Simulation summary

SrCu4As2 (R-3m)
functional: r²SCAN
a-axis length: 4.161 angstrom
cell length c: 23.61 angstrom
experiment: a = 4.203, c = 23.452 Å (diffraction)

CaCd2C3N6 (C2/m)
functional: r²SCAN
a-axis length: 6.218 angstrom
b: 10.76 angstrom
cell length c: 5.325 angstrom
interaxial angle β in the conventional cell: 112.9 °

InSc2N3 (I4/mmm)
functional: LDA
a-axis length: 3.175 angstrom
cell length c: 13.57 angstrom
calculated density: 5.987 g/cm³
mean nearest-neighbour distance: 2.199 angstrom
mean In–neighbor distance (6 nearest neighbors): 2.274 angstrom

Bi5SbSe3Te3 (P3m1), cobalt-for-bismuth substitution (CoBi) (site 1 of 5), dopant: Co, 6.67%
functional: r²SCAN+rVV10
a-axis length: 4.262 angstrom
cell length c: 23.81 angstrom
⟨dNN⟩ (dopant site, 6-fold coordination): 2.583 angstrom
volume change per atom: -2.487 %